Q: What does PBE+D3(BJ) give for matlockite-type BiOBr (biaxial ε_∥ = +1.6%, (001) plane)?
A: The mean atomic volume is 21 Å³/atom.
Experiment gives unstrained BiOBr (P4/nmm) a volume of 20.64 Å³/atom (diffraction).

Task: estimate the PET-OMat-S (machine-learned potential) result for cubic Fe2 O4 Ti1 (Fd-3m).
Answer: mean atomic volume 11 Å³/atom
As measured, it has a volume of 11.14 Å³/atom (diffraction).

Q: What does MACE-MPA-0+D3(BJ) (machine-learned potential) give for LuGaO3 (P3m1) (-1.2% biaxial strain in the (0001) plane)?
A: The mean atomic volume is 12 Å³/atom.

Task: estimate the Tersoff (force field) result for 51R-SiC (R3m) (biaxial ε_∥ = -1%, (0001) plane).
Answer: mean atomic volume 10 Å³/atom
In experiments on unstrained SiC (51-layer polytype, R3m), the volume is 10.34 Å³/atom (diffraction).

Q: What does PBEsol give for ZrSi2O6 (C222)?
A: The mean atomic volume is 17 Å³/atom.

Task: estimate the PBEsol result for HfZrO4 (P21).
Answer: mean atomic volume 11 Å³/atom

Q: What does PET-MAD-S 1.6 (machine-learned potential) give for Cd4SSeTe2 (Pm) (at 1 GPa)?
A: The mean atomic volume is 30 Å³/atom.

Task: estimate the PW91 result for orthorhombic ordered Sn0.75Si0.25O2 (Cmmm) (+3% [001] uniaxial strain).
Answer: mean atomic volume 12 Å³/atom

Q: What does LDA give for zinc-blende CdSe?
A: The mean atomic volume is 27 Å³/atom.
When CdSe (P63mc) is measured, the volume is 28.05 Å³/atom (diffraction).

Q: What does PBE give for HgCdTe2 (P-4m2)?
A: The mean atomic volume is 36 Å³/atom.

Q: What does PBE give for B2 TiRu (+3% [001] uniaxial strain)?
A: The mean atomic volume is 15 Å³/atom.
In experiments on unstrained TiRu (Pm-3m), the volume is 14.47 Å³/atom (diffraction).

Task: estimate the r²SCAN result for tetragonal Ni1 Ru2 (P4/nmm) (biaxial ε_∥ = -1%, (100) plane).
Answer: mean atomic volume 12 Å³/atom

Task: estimate the EAM (force field) result for 4H-Ag (P63/mmc) (+1.5% uniaxial strain along [1-100]).
Answer: mean atomic volume 17 Å³/atom
In experiments on unstrained Ag (P63/mmc), the volume is 18.04 Å³/atom (diffraction).

Task: estimate the MACE-MPA-0 (machine-learned potential) result for monoclinic ordered Hf0.5Ti0.5GeO4 (Pm) (+0.8% [010] uniaxial strain) (remark: doubtful).
Answer: mean atomic volume 17 Å³/atom

Task: estimate the PBEsol result for monoclinic Bi1 Cr3 Fe3 Ga1 (Pm) (-1.5% [100] uniaxial strain) (remark: doubtful).
Answer: mean atomic volume 13 Å³/atom

Task: estimate the r²SCAN result for trigonal Ca1 O6 Zn5 (P3m1).
Answer: mean atomic volume 13 Å³/atom